Q: What does r2SCAN+rVV10 give for rhombohedral Bi3SbSe6 [#166]?
A: The incompressibility is 34 GPa.

Q: What does r2SCAN+D4 give for orthorhombic AuGeSe [#60]?
A: The formation energy per atom is -0.2 eV per atom.

Task: estimate the r2SCANh result for CuAl(SO4)2 [C2/m].
Answer: atomic volume 12 Å³/atom

Task: estimate the r2SCAN meta-GGA result for the (010) surface of CaPdIn2 [Cmcm].
Answer: workfunction 3.0 eV

Q: What does RPBE give for a (0001)-oriented surface of α-tantalum hemicarbide (slab: large)?
A: The E_ads(H) from RPBE is -1.11 eV, the *OH adsorption energy ΔE from RPBE is -1.573 eV and the DFT-RPBE adsorption energy of atomic hydrogen minus that of OH is 0.46 eV.

Task: estimate the HSE06 hybrid DFT result for triclinic LaB2O4Cl [#2].
Answer: calculated E_g 6.7 eV

Q: What does r2SCAN meta-GGA give for monoclinic CoAl2Si2 [#12]?
A: The magnetic moment per atom is 0.0 Bohr magnetons per atom.

Q: What does r2SCAN meta-GGA give for hexagonal Rh3BSb [#176]?
A: The formation energy per atom is -0.4 eV per atom.

Q: What does the study of a defect (r2SCAN+rVV10, against HSE06's band edges, with one trapped carrier's self-interaction removed) give for Sb_Se in monoclinic Mg2Cd2TeSe3 [#5]?
A: The defect formation energy for a midgap Fermi level, minimized over the allowed atomic chemical potentials is 1.42 eV and the E_form (lowest-energy defect site, midgap E_F, growth conditions favouring the defect) is 1.42 eV.

Q: What does the study of a defect (r2SCAN, against HSE06's band edges) give for Ge on Se's site in MgBeSe2 [I-42d]?
A: The defect formation energy for a midgap Fermi level, minimized over the allowed atomic chemical potentials is 2.74 eV.

Task: estimate the r2SCAN+rVV10 result for Dy3Cu6Sn5 [Immm].
Answer: atomic volume 19 Å³/atom

Q: What does a hydrogen-like model (on r2SCAN's band mass) give for H_i in tetragonal Cd2OTe [#122] (remark: a hydrogen-like estimate)?
A: The depth of the defect donor level from the conduction band edge (HSE06 hybrid functional) is 0.01 eV and the depth of the deepest CTL from the closest band edge (HSE06 hybrid functional) is 0.01 eV.

Task: estimate the DFT (PBEsol) result for a (201)-oriented surface of orthorhombic YNi2Si [#62] (no spin).
Answer: surface energy 1.7 J/m2

Task: estimate the r2SCAN meta-GGA result for tetragonal KMgAs [#129].
Answer: shallow-donor binding energy in the hydrogenic effective-mass approximation 24.4 meV, hydrogenic donor radius 28.0 angstrom and static permittivity ε_s in the screened Coulomb potential of a point charge 10.6

As measured, WP (MnP-type, Pnma) has a density of 12.3 g/cm³.
Task: estimate the r2SCAN meta-GGA result for hexagonal tungsten phosphide [#187].
Answer: ρ_calc 12.34 g cm⁻³, E_hull (compound itself excluded from the hull) -94 meV/atom, cohesive energy (E_coh) 6.10 eV per atom and N(E_F) 0.36 per eV per atom

Task: estimate the r2SCAN meta-GGA result for an isolated Cu impurity in ε-Hf3N2.
Answer: solution energy of Cu relative to its pure element 2.19 eV, Cu solution enthalpy at saturation 2.67 eV, volume change per Cu solute atom 11.3 Å³ and excess of the dissolution enthalpy at saturation over its element-referenced value 0.48 eV

Task: estimate the r2SCAN meta-GGA result for Er2MnIr3 [P63/mmc] (remark: 4f moments left out).
Answer: magnetic moment per atom 0.0 Bohr magnetons per atom

Q: What does r2SCAN+rVV10 give for triclinic Cu2TeCl2 [#2]?
A: The ρ_calc is 5.09 g cm⁻³, the E_hull (compound itself excluded from the hull) is 21 meV/atom and the cohesive energy (E_coh) is 3.19 eV per atom.

Task: estimate the HSE06 hybrid DFT result for monoclinic Sr3CaSn4O12 [#6].
Answer: atomic volume 13 Å³/atom

Task: estimate the r2SCAN+rVV10 result for a (111)-oriented surface of orthorhombic Sc2PtSi [#38].
Answer: surface energy 1.5 J/m2

Task: estimate the r2SCAN meta-GGA result for In32B [Pm-3m] (no spin).
Answer: formation energy per atom 0.1 eV per atom

Task: estimate the r2SCAN+rVV10 result for orthorhombic Rb2Mn3S4 [#72].
Answer: atomic volume 24 Å³/atom

Q: What does HSE06 hybrid DFT give for SrHf(BO3)2 [R-3]?
A: The calculated E_g^dir is 7.20 eV.

Task: estimate the r2SCAN meta-GGA result for orthorhombic Tl2TiO3 [#62].
Answer: shear modulus μ 15 GPa and Young's modulus of elasticity 37 GPa

Task: estimate the r2SCAN meta-GGA result for hexagonal La23CoAl72 [#187].
Answer: calculated E_g 0.0 eV

Experimentally, RuTe2 (pyrite type, Pa-3) has a formation enthalpy of -179 kJ/mol (298 K).
Q: What does r2SCAN meta-GGA give for marcasite-type RuTe2 [Pnnm] (no spin)?
A: The formation energy per atom is -0.4 eV per atom.

Task: estimate the r2SCAN meta-GGA result for tetragonal TiAl2Si [#139].
Answer: magnetic moment per atom 0.0 Bohr magnetons per atom

When P2Te2O9 (Cc) is measured, the volume is 13.21 Å³/atom (298 K, diffraction).
Q: What does HSE06 hybrid DFT give for P2Te2O9 [Cc]?
A: The atomic volume is 13 Å³/atom.

Q: What does derived from HSE06, and from the study of doping limits (r2SCAN+rVV10, against HSE06's band edges) give for orthorhombic Zn2VN3 [#36]?
A: The energy difference between the n-type and p-type doping limits is 1.74 eV.

Task: estimate the r2SCAN meta-GGA result for a (01-12)-oriented surface of rhombohedral Al3O3N [#166].
Answer: E_vac − E_VBM 5.5 eV

Q: What does r2SCAN meta-GGA give for an isolated Zn impurity in cubic FeCo7 [#225]?
A: The solution energy of Zn relative to its pure element is 0.02 eV, the Zn solution enthalpy at saturation is 0.14 eV and the volume change per Zn solute atom is 1.1 Å³.

Task: estimate the r2SCAN meta-GGA result for GaSnO2 [R-3m] (remark: with most of the surface rearranged).
Answer: degree of elongation of the equilibrium particle shape 1, equilibrium morphology flatness 1.15, dominant facet family's share of the equilibrium crystal shape (ECS) area 65 %, ⟨γ⟩_Wulff 0.451 J/m2, ΔE_f (5 nm particle) -1.472 eV per atom and sphericity of the Wulff shape 0.88